First-principles data

Calculations on orthorhombic Ge1 O4 Pb1 (Cmmm, orthorhombic) with SevenNet-l3i5+D3(BJ) (machine-learned potential) (remark: without LO-TO splitting) yield a highest-frequency Γ mode without LO–TO splitting of 677 cm⁻¹. With PET-MAD-S 1.6 (machine-learned potential), we obtain for tetragonal Al1 Ge1 La1 (I41md, tetragonal) a formation energy from the elements of -0.78 eV atom⁻¹. With PBEsol, we obtain for zinc-blende BAs a volume per atom of 13.6 Å³ per atom. Experimentally, it has a volume of 13.63 Å³/atom (diffraction). Calculations on cubic Na3SbSe4 (I-43m) (+2.4% biaxial strain in the (001) plane) with PBE yield a mass density of 3.789 g cm⁻³, a mean NN distance of 2.751 Å, a min. Sb–1NN distance of 2.523 Å, a longest center-to-vertex distance in the Sb coordination polyhedron of 2.523 Å and a (001) out-of-plane strain of -1.772 %. Calculations on Ag2ClBr (R-3m) (+1.5% biaxial strain in the (0001) plane) with revPBE+D3(BJ) yield a volume per atom of 22.2 Å³ per atom. Calculations on hexagonal diamond Sn with PET-MAD-S 1.6 (machine-learned potential) (remark: without LO-TO splitting) yield a highest-frequency Γ mode without LO–TO splitting of 184 cm⁻¹. Experiment gives Sn (β-Sn, I41/amd) a highest zone-centre phonon of 132.5 cm⁻¹ (Γ5 mode, neutron scattering). Calculations on SrMgHfPbO6 (Pmm2) with SevenNet-0+D3(BJ) (machine-learned potential) yield a minimum optical phonon frequency ω_min at the Γ point (imaginary modes negative) of -103.3 cm⁻¹. With r2SCAN, we obtain for beta-NaS (under biaxial strain of +3% in the (0001) plane) a calculated lowest direct band-gap energy E_dir of 1.785 eV. With PBE, we obtain for tetragonal Cs1 Hf2 P2 (I4/mmm, tetragonal) a mass density of 6.088 g cm⁻³, a mean NN distance of 2.867 Å, a lattice constant a of 4.447 Å, a cell parameter along the c axis of 15.22 Å and a mean distance d_avg of the 4 nearest atoms from the Hf site of 2.580 Å. With PBEsol, we obtain for WC-type NbN (shear strain of +1.2% between the [1-100] and [11-20] directions) a minimum optical phonon frequency ω_min at the Γ point (imaginary modes negative) of 523.7 cm⁻¹. With PBEsol, we obtain for trigonal Al3 B1 Ga2 N6 (P31m, trigonal) (under biaxial strain of -2% in the (0001) plane) an average electron effective mass of 0.31 m0. Calculations on orthorhombic Hf1 O8 Ti3 (Cmmm, orthorhombic) (under biaxial strain of +0.75% in the (010) plane) with PBEsol yield a direction-averaged hole mass mh (harmonic mean) of 2.414 m0, an E_strained − E_unstrained of 2.121 meV per atom and a direction-averaged in-plane stress σip (positive for tension) of 4.512 GPa. Calculations on chalcopyrite ZnSiAs2 (I-42d, tetragonal) (under biaxial strain of -1% in the (100) plane) with PBEsol yield an average electron effective mass of 0.34 m0. With PBE+D3(BJ), we obtain for trigonal Hf2 S1 Se2 Te1 (P3m1, trigonal) (P3m1 ordered phase, 30% dissimilar pairs) a DOS within ~0.4 eV of EF of 0.180 states/eV per atom and an energy measured from that of the P3m1 ordering with an unlike-pair fraction of 20% of -2.671 meV per atom. Calculations on a nanosheet of Nb1 Se2 (biaxial strain ε∥ = +2.4%) with PBE yield a DOS within ~0.2 eV of EF of 0.969 states/eV per atom, an E_strained − E_unstrained of 14.80 meV per atom and an average in-plane stress σ2D (+ tensile, − compressive) of 2.615 N/m. With PBE, we obtain for monoclinic Cu5 Ni2 (C2/m, monoclinic) a lattice constant a of 8.008 Å, a b-axis length of 3.609 Å, a cell parameter along the c axis of 5.704 Å, a mass density of 8.859 g cm⁻³, a mean NN distance of 2.519 Å and a conventional unit cell angle β of 98.33 °. Calculations on cubic Cu1 Hg3 (Pm-3m, cubic) with LAK yield a volume per atom of 26.0 Å³ per atom. Calculations on cubic Fe1 La1 O3 (Pm-3m, cubic) with PBEsol yield a volume per atom of 11.0 Å³ per atom. Measurements on Fe1 La1 O3 (Pnma) find a volume of 12.11 Å³/atom (diffraction). With PBEsol, we obtain for orthorhombic O5 S1 Ti1 (Pnma, orthorhombic) (under biaxial strain of +1.6% in the (001) plane) a volume per atom of 14.0 Å³ per atom. In the lab, unstrained O5 S1 Ti1 (Pnma) shows a volume of 12.95 Å³/atom (298 K, diffraction). Calculations on Ta2HfTiO8 (Immm) with r2SCAN yield a magnetic moment of 0.13 μB/atom. Calculations on open-framework Si (Si24) (under biaxial strain of -1.5% in the (100) plane) with HSE06@PBE yield a calculated lowest direct band-gap energy E_dir of 0.999 eV. Measurements on unstrained Si (Cmcm) find a smallest direct gap of 1.39 eV (powder, optical absorption edge). Calculations on HfZr5N6 (C2/m) with PBE yield a DOS within ~0.4 eV of EF of 0.331 states/eV per atom. Calculations on trigonal O2 Pb3 S1 (P-3m1, trigonal) with HSEsol yield a calculated E_gap of 0.00 eV. Calculations on cubic Al1 Fe2 Si1 (Fm-3m, cubic) with WC yield a volume per atom of 10.8 Å³ per atom. With PBE, we obtain for orthorhombic Ba1 O6 Ru2 Sr1 (Amm2, orthorhombic) (under biaxial strain of -1.5% in the (100) plane) a magnetic moment of 0.10 μB/atom. With PBE, we obtain for trigonal Co2 Pd1 (P-3m1, trigonal) (uniaxial strain ∥ [0001]: +0.75%) a lattice constant a of 2.624 Å, a cell parameter along the c axis of 6.349 Å, a mass density of 9.836 g cm⁻³, a mean NN distance of 2.498 Å, a min. Pd–1NN distance of 2.624 Å and a longest center-to-vertex distance in the Pd coordination polyhedron of 2.689 Å. Calculations on GaBN2 (P3m1) with PBEsol yield a direction-averaged hole mass mh (harmonic mean) of 0.710 m0, a Voigt–Reuss–Hill shear modulus of 137.8 GPa, a polycrystalline Young's modulus (Hill) of 348.2 GPa, a single-crystal elastic constant C11 of 399.1 GPa and a single-crystal elastic constant C12 of 162.8 GPa. Calculations on trigonal Cd1 Pb2 Se1 Te2 (P3m1, trigonal) (at 3 gigapascals) with HSE06 yield a calculated E_gap of 0.41 eV. With PBEsol, we obtain for hexagonal N1 Ti1 (P63/mmc, hexagonal) a volume per atom of 9.3 Å³ per atom. In the lab, N1 Ti1 (Fm-3m) shows a volume of 9.51 Å³/atom (diffraction). With rev-vdW-DF2, we obtain for monoclinic Mo1 S5 Se3 W3 (Pm, monoclinic) (at 4 gigapascals) (remark: doubtful) an average electron effective mass of 0.79 m0. Calculations on arsenopyrite (FeAsS) with r2SCAN (remark: doubtful) yield an average electron effective mass of 2.68 m0. With HSE03, we obtain for cubic SrF2 (Fm-3m, cubic) a calculated lowest direct band-gap energy E_dir of 8.920 eV.